Computed values

rhombohedral Sc4Pd3In in R-3m, No. 166 / r²SCAN / volume 19.0 Å³ per atom
orthorhombic WAu3 in Pmmn, No. 59, -0.75% uniaxial strain along [010] / BLYP / volume 18.2 Å³ per atom
Na2MnSnSe4 in I-4, -2.4% uniaxial strain along [001] / PET-OMat-S (machine-learned potential) (remark: doubtful: it relaxed to a cell whose proportions differ from the given one's by over 8%) / energy relative to the unstrained cell 0.262 meV/atom / uniaxial stress, positive in tension -0.117 GPa
tetragonal SrPdZnAsSb in P4/nmm, No. 129 / vdW-DF / density of states within about 0.2 eV of the Fermi level 0.510 states/eV per atom
monoclinic Hg3SeTe2 in Cm, No. 8, Cm order / SCAN+rVV10 (remark: doubtful: it includes the strain energy of another functional's geometry) / formation energy -0.14 eV per atom
Mg2Hg6S5Se3 in P3m1, +2.4% biaxial strain in the (11-20) plane / GGA-PBEsol / volume 26.6 Å³ per atom
monoclinic AuBiTe in C2/c, No. 15 / PBEsol0 / computed band gap 0.89 eV
tetragonal Cr4TlGa in P4/nmm, No. 129 / mBEEF / net magnetic moment 0.76 μB per atom
monoclinic CuZr in Cm, No. 8, -4.5% uniaxial strain along [001] / revTPSS / density of states within about 0.2 eV of the Fermi level 0.987 states/eV per atom
tetragonal Au3Cd in I4/mmm, No. 139, -1% uniaxial strain along [110] / GGA-PBEsol / volume 17.5 Å³ per atom [experiment: unstrained Au3Cd (P4/mmm): volume 17.46 Å³/atom (diffraction)]
rhombohedral Mo2Sb3 in R-3c, No. 167 / PET-OMat-S (machine-learned potential) / volume 23.0 Å³ per atom
orthorhombic W2Ru2Cu3Ni in Cmmm, No. 65 / r²SCAN / computed band gap 0.00 eV